Computed values

When rhombohedral Ca$_{4}$Mg$_{3}$Zn$_{8}$OsC$_{16}$O$_{48}$ in R$\bar{3}$ is calculated with the study of doping limits (r²SCAN, against HSE06's band edges), the VBM-referenced Fermi energy at the hole-doping limit is -1.64 eV and the E$_{CBM}$ − E$_{pin}$ for n-type doping is 3.82 eV. When tetragonal Sc$_{2}$Y$_{2}$SrSi$_{2}$S in P4/nmm is calculated with r²SCAN, the surface energy of the most stable facet and termination is 0.44 J m⁻² and the WF of the most easily formed facet in its most stable termination is 1.75 eV. We ran r²SCAN+rVV10 on trigonal BaMg$_{3}$GeBiF in P$\bar{3}$m1 and found that its cell volume per atom is 25.3 A^3/atom. We ran HSE06 on trigonal Zn$_{8}$I$_{2}$O$_{15}$ in P$\bar{3}$1m and found that its calculated lowest direct bandgap is 2.14 eV and its calculated band gap with SOC is 1.97 eV. When monoclinic LaBi$_{6}$RuO$_{32}$N$_{8}$ in Cm is calculated with r²SCAN+rVV10, the max. atomic moment is 3.16 Bohr magnetons, the saturation magnetic polarisation J$_{s}$ is 0.00 T and the lowest energy among non-FM spin configurations, referenced to FM is -1 meV per magnetic atom. When orthorhombic MoHf$_{22}$MgO$_{24}$N$_{16}$ in Pmm2 is calculated with r²SCANh, the calculated E$_{gap}$ is 2.51 eV. Experimentally, InP (F-43m) has a surface energy of 0.86 J/m² ((110) face, fracture surface energy). We ran r²SCAN+rVV10 on the (331) surface of zinc-blende InP in F-43m (remark: may be polar) and found that its surface energy is 1.11 J m⁻². We ran r²SCAN+rVV10 on the (001) surface of ThTe3 in P21/m and found that its ionization potential (IP) is 5.84 eV. When the (012) surface of Cs12Ag5BiCuTa5Te20Se4 in F222 is calculated with r²SCAN+rVV10, the surface energy is 0.22 J m⁻². In experiments on CaGe2O5 (P1), the volume is 11.28 Å³/atom (diffraction). We ran r²SCAN on CaGe2O5 in Pbca and found that its cell volume per atom is 10.8 A^3/atom. We ran r²SCAN on hexagonal PtBaSb (10$\bar{1}$2) in P6$_{3}$/mmc and found that its electron work function is 3.60 eV. In experiments on AgAlO2 (R-3m), the band gap is 3.2 eV (3-layer polytype, powder, diffuse reflectance). When delafossite silver aluminate in R$\bar{3}$m is calculated with HSE06, the calculated lowest direct bandgap is 4.14 eV and the calculated band gap with SOC is 2.82 eV. We ran r²SCAN on orthorhombic FeSmC$_{2}$ in Amm2 and found that its calculated density is 7.30 g/cc, its energy above the convex hull of competing phases is 5 meV per atom and its DOS(E$_{F}$) is 0.02 per eV per atom. We ran r²SCAN on orthorhombic AlCu$_{9}$ in Pmmn and found that its E$_{form}$ is -0.02 eV/atom. When tetragonal AlInHgTe$_{4}$ in I$\bar{4}$ is calculated with HSE06, the total magnetic moment per atom is 0.00 Bohr magnetons per atom. When tetragonal NbRuO$_{4}$ in P$\bar{4}$2$_{1}$m is calculated with r²SCAN, the calculated lowest direct bandgap is 0.37 eV. We ran the study of a defect (r²SCAN+rVV10, against HSE06's band edges) on Si on the P site in alpha′-tetraphosphorus triselenide and found that its defect formation energy at mid-gap under the most favorable growth conditions is 2.04 eV. When hexagonal AlPa$_{2}$C (10$\bar{1}$1) in P6$_{3}$/mmc is calculated with r²SCAN, the electron work function is 2.98 eV. When Na15Ag(CN2)8 in Cm is calculated with r²SCAN, the total magnetic moment per atom is 0.00 Bohr magnetons per atom. When hexagonal copper metasilicate (10$\bar{1}$0) in P6$_{3}$/m is calculated with r²SCAN+U+rVV10, the surface energy is 0.18 J m⁻². We ran r²SCAN+rVV10 on monoclinic ReVTe$_{2}$O$_{12}$ in P2$_{1}$ and found that its total magnetic moment per atom is 0.00 Bohr magnetons per atom. When tetragonal aluminum arsenide in P4$_{2}$/mnm is calculated with r²SCAN, the total magnetic moment per atom is 0.00 Bohr magnetons per atom. When cubic Sn$_{2}$Mn$_{6}$B in Fm$\bar{3}$m is calculated with r²SCAN, the total magnetic moment per atom is 0.00 Bohr magnetons per atom. When hexagonal TaLiO$_{2}$ in P6$_{3}$/mmc is calculated with r²SCAN, the cell volume per atom is 9.7 A^3/atom. We ran r²SCAN on tetragonal Sn$_{3}$ZrO$_{8}$ in P$\bar{4}$2$_{1}$m and found that its E$_{form}$ is -2.31 eV/atom. When triclinic Be$_{5}$Cd$_{23}$Tl$_{2}$S$_{30}$ (01$\bar{1}$) in P1 is calculated with r²SCAN (remark: may be polar), the surface energy is 0.60 J m⁻². We ran r²SCAN on double perovskite TaInSr$_{2}$O$_{6}$ and found that its shear modulus is 80 GPa and its Young's modulus E is 206 GPa. When tetragonal Cu$_{7}$Se$_{4}$ in I4$_{1}$/amd (element: Cu, temperature: 600, vacancies: 0) is calculated with PET-MAD corrected by r²SCAN, by classical dynamics, the log Cu tracer diffusivity (or upper bound) in the defect-free crystal at 600 K is -5.05 log₁₀ of cm²/s and the activation energy of copper self-diffusion in the defect-free crystal from molecular dynamics with a DFT-corrected interatomic potential is 0.20 eV. We ran r²SCAN on Sr4Sm4Ga3AlO16 in P-1 and found that its electron density-of-states effective mass is 0.70 m_0, its hole density-of-states effective mass is 4.75 m_0, its averaged hole mass from the r2SCAN meta-GGA is 1.84 m_0, its smallest splitting between the lowest and next conduction bands near the conduction band minimum is 0.18 eV, its minimum directional electron effective mass is 0.57 m_0 and its electron effective mass in the heaviest direction is 1.00 m_0. When orthorhombic Mn$_{2}$C (111) in Pbcn (slab: large) is calculated with RPBE, the RPBE adsorption energy of H is -0.41 eV. When Pr3SiBr5 in C2/m is calculated with r²SCAN+rVV10 (remark: 4f moments left out), the total magnetic moment per atom is 0.00 Bohr magnetons per atom. We ran DD-r²SCANH with spin-orbit coupling on monoclinic Ga$_{2}$Hg$_{3}$S$_{6}$ in P2$_{1}$ and found that its calculated E$_{gap}$ is 2.05 eV.